hexagonal Cs4I2O9 (space group P-6m2, #187), NSP calculation | GGA-PBE | volume 22.9 Å³/atom
cubic thallium monotelluride (space group Fm-3m, #225) | r2SCAN+rVV10 | volume 31.8 Å³/atom; vs expt.: TlTe (I4/mcm): volume = 32.37 Å³/atom (diffraction)
orthorhombic ZnCs2F4 (space group Cmcm, #63) | r²SCAN | volume 23.9 Å³/atom
MnCrO4 (space group P2/c) | r2SCANh | volume 9.1 Å³/atom; vs expt.: MnCrO4 (Cmcm): volume = 12.84 Å³/atom (298 K, diffraction)
triclinic Cs3Fe4P4O16 (space group P1, #1) | r²SCAN | volume 17.2 Å³/atom
NdRuSi2 (space group P21/m) | GGA-PBE | volume 18.6 Å³/atom; vs expt.: volume = 18.17 Å³/atom (diffraction)
orthorhombic Zn5Sr3Na (space group Fdd2, #43) | r²SCAN | volume 27.3 Å³/atom
Ti2VB6 (space group R-3m) | r²SCAN | volume 8.2 Å³/atom
rhombohedral Au3BiS3 (space group R3c, #161) | r2SCAN+D4 | volume 22.7 Å³/atom
AgIn5Se8 (space group P-42m) | r2SCAN+rVV10 | volume 28.2 Å³/atom; vs expt.: volume = 27.86 Å³/atom (diffraction)
cubic FeCu6O8 (space group Fm-3m, #225) | r²SCAN | volume 12.3 Å³/atom
monoclinic V5Te4 (space group C2/m, #12) | r²SCAN | volume 22.4 Å³/atom
monoclinic Fe2OF3 (space group C2/m, #12) | r2SCAN+U | volume 12.4 Å³/atom
tetragonal IrGdSi3 (space group I4mm, #107) | r²SCAN | volume 17.2 Å³/atom
orthorhombic MoBe2ZnN4 (space group Pmn21, #31) | r2SCAN+rVV10 | volume 9.8 Å³/atom
monoclinic VBiPb2O6 (space group P21/c, #14) | r2SCAN+rVV10 | volume 16.0 Å³/atom; vs expt.: VBiPb2O6 (Pc): volume = 16.36 Å³/atom (diffraction)
orthorhombic caesium lead bromide (space group Cmcm, #63) | r2SCAN+rVV10 | volume 37.2 Å³/atom; vs expt.: CsPbBr3 (Pnma): volume = 39.83 Å³/atom (diffraction)
monoclinic niobium oxydibromide (space group C2, #5) | r2SCAN+rVV10 | volume 22.8 Å³/atom
rhombohedral CoLiCs2Cl6 (space group R-3m, #166) | r2SCAN+rVV10 | volume 24.8 Å³/atom
monoclinic ScHCl2 (space group C2/m, #12) | r2SCAN+rVV10 | volume 24.4 Å³/atom
Tl2CuBeCl6 (space group P-1) | r2SCAN+rVV10 | volume 24.4 Å³/atom
MnFe2O4 (space group Cm) | r2SCAN+U | volume 11.0 Å³/atom; vs expt.: MnFe2O4 (Fd-3m): volume = 10.96 Å³/atom (diffraction)
hexagonal Fe3GeAs2 (space group P-62m, #189) | r²SCAN | volume 15.0 Å³/atom
EuRu2 (space group Fd-3m) | r²SCAN | volume 18.4 Å³/atom
tetragonal AgRh2Zr6 (space group I4/mcm, #140) | r²SCAN | volume 20.2 Å³/atom
rhombohedral TaTi2B6 (space group R-3m, #166) | r²SCAN | volume 8.7 Å³/atom
FeIn2O5H (space group P-3m1) | r2SCAN+rVV10 | volume 11.2 Å³/atom
orthorhombic Mn5LiO6 (space group C222, #21) | r2SCAN+U | volume 12.2 Å³/atom
K2ZrSe3 (space group C2/m) | GGA-PBE | volume 29.4 Å³/atom
rhombohedral Sn2Pd3RhGd2 (space group R3m, #160) | GGA-PBE | volume 19.7 Å³/atom
MnRhGe (space group Pnma) | r2SCAN+rVV10 | volume 14.7 Å³/atom; vs expt.: MnRhGe (Ima2): volume = 14.71 Å³/atom (diffraction)
monoclinic CH3SI (space group P21, #4) | r2SCAN+D4 | volume 17.8 Å³/atom